We ran rVV10 on hexagonal bismuth tellurium chloride [P63mc] (under uniaxial strain of -0.75% in the [0001] direction) and found that its lowest optical phonon at the zone centre (negative if imaginary) is 21.49 cm⁻¹.
When hexagonal Ag4Zr3Ge2 [P-62m] is calculated with PET-OMat-S (machine-learned potential), the elastic constant C44 is 66.17 GPa.
Experiment gives unstrained MgSiO3 (enstatite, Pbca) a band gap of 8.8 eV (300 K, normal-incidence specular reflectance). When clinoenstatite (magnesium metasilicate) [P21/c] ((010) biaxial strain, ε = +0.8%) is calculated with HSEsol, the calculated band gap is 6.55 eV.
When Chevrel-phase Mo6LiSe8 ((0001) biaxial strain, ε = -4.5%) is calculated with DFT (PBEsol), the volume is 18.7 Å³ per atom.
We ran MACE-MPA-0 (machine-learned potential) on Mo2Ti2CN3 [P3m1] and found that its shear modulus (Hill average) is 127.8 GPa, its Young's modulus (Hill average) is 340.0 GPa, its elastic constant C11 is 534.7 GPa, its elastic constant C12 is 211.6 GPa, its elastic constant C13 is 216.2 GPa and its elastic constant C33 is 670.6 GPa.
In the lab, unstrained Cd0.5Ca0.5O (alloy, Fm-3m) shows an optical gap of 2.83 eV. We ran HSE06@PBE on CaCdO2 [P4/mmm] (+3.6% biaxial strain in the (001) plane, other dimensions held) and found that its calculated smallest direct gap is 2.239 eV.
We ran SevenNet-0 (machine-learned potential) on cubic Al4CuMgO8 [F-43m] and found that its bulk modulus is 179 GPa.
When AuAgSe [Pmmm] (at 15 GPa) is calculated with PET-MAD-S 1.6 (machine-learned potential), the volume is 20.5 Å³ per atom.
When W2MoCrN4 [P-3m1] (-3% uniaxial strain along [0001]) is calculated with SevenNet-0 (machine-learned potential), the volume is 9.8 Å³ per atom.
When TlGeBrI2 [Cm] is calculated with DFT (PBEsol), the formation energy is -0.63 eV per atom.
When tetragonal TiHf2Pb3O9 [P4/mmm] is calculated with DFT (PBE), the lattice constant a is 4.109 Å, the lattice constant c is 12.22 Å, the density is 9.420 g/cm³, the mean distance to the nearest neighbour is 2.186 Å, the shortest distance from O to its first shell of neighbours is 1.923 Å and the longest distance from O to its first shell of neighbours is 2.109 Å.
We ran DFT (PBEsol) on tetragonal NiTaSi2 [I4/mmm] (at 7.5 GPa) and found that its lattice constant a is 3.591 Å, its lattice constant c is 7.947 Å, its density is 9.588 g/cm³, its mean distance to the nearest neighbour is 2.539 Å, its shortest distance from Si to its first shell of neighbours is 2.539 Å and its longest distance from Si to its first shell of neighbours is 2.678 Å.
When rhombohedral Co3PdGeSi3 [R3] is calculated with PET-OMat-S (machine-learned potential), the elastic constant C44 is 70.02 GPa, the Poisson's ratio (Hill average) is 0.325, the longitudinal speed of sound in a polycrystal is 6.061 km/s, the transverse speed of sound in a polycrystal is 3.085 km/s and the elastic Debye temperature is 448.2 K.
When trigonal AlGa2As2Sb [P3m1] is calculated with DFT-LDA, the elastic constant C44 is 34.99 GPa, the Poisson's ratio (Hill average) is 0.256, the Vickers hardness (empirical estimate) is 5.816 GPa, the longitudinal speed of sound in a polycrystal is 4.835 km/s, the transverse speed of sound in a polycrystal is 2.769 km/s and the elastic Debye temperature is 316.9 K.
We ran DFT (PBE) on rhombohedral ZnHgSeTe [R3m] and found that its bulk modulus is 41 GPa.
We ran DFT (PBE) on Hf3Zr2N5 [C2/m] (-0.8% uniaxial strain along [001]) and found that its longest distance from Hf to its first shell of neighbours is 2.283 Å and its mean transverse strain is 0.183 %.